Simulation summary

Q: What does DFT-PBEsol give for ScZr2N3 (P-3m1)?
A: The volume is 11.6 Å³/atom.

Measurements on unstrained MgTe (P63mc) find a volume of 33.00 Å³/atom (diffraction).
Task: estimate the DFT (LDA) result for wurtzite MgTe (-2% uniaxial strain along [11-20]).
Answer: volume 32.3 Å³/atom

Task: estimate the MACE-MPA-0 (machine-learned potential) result for Zr2Tl (I4/mmm).
Answer: volume 23.1 Å³/atom

Task: estimate the DFT-PBEsol result for YTiPt4Al2 (P-6m2).
Answer: volume 17.0 Å³/atom

Q: What does MACE-MPA-0 (machine-learned potential) give for Ag2HgGeS4 (I-42m)?
A: The volume is 23.9 Å³/atom.

Q: What does DFT-PBEsol give for CdZn4Se2Te3 (R3m) (-1% uniaxial strain along [1-100])?
A: The volume is 26.7 Å³/atom.

Task: estimate the TPSS result for RbMgBi (P4/nmm).
Answer: volume 37.0 Å³/atom

Q: What does rev-vdW-DF2 give for HfZr2C3 (P3m1)?
A: The volume is 16.0 Å³/atom.

Q: What does DFT-HSE06 give for MoAu6Zn (P4/mmm)?
A: The volume is 17.4 Å³/atom.

Q: What does HISS+SOC give for Al6P2AsSb3 (P3m1)?
A: The volume is 24.9 Å³/atom.

Q: What does MACE-MPA-0 (machine-learned potential) give for HfPt5 (P2/m)?
A: The volume is 16.2 Å³/atom.

Task: estimate the GFN1-xTB (tight binding) result for Nb8Ag (I4/mmm).
Answer: volume 18.1 Å³/atom